Calculated properties

Calculations on LaPdAu2 [R3m] with MN12-L yield a D(E) averaged from about 0.2 eV below to about 0.2 eV above E$_F$ of 0.408 states/eV per atom and a mean Fermi speed of 5.309 10⁵ m/s.
Calculations on ZnInGaHfN4 [Pm] with DFT-HSE06 yield a bulk modulus B of 154 GPa.
With DFT-PBEsol, we obtain for KCuO [I4/mmm] (-3% biaxial strain in the (001) plane) a volume per atom of 18 Å3/atom. When unstrained KCuO (I4/mmm) is measured, the volume is 19.82 Å³/atom (diffraction).
Calculations on In$_2$GaAlSb$_3$As [P1, triclinic] with rev-vdW-DF2 yield a volume per atom of 31 Å3/atom.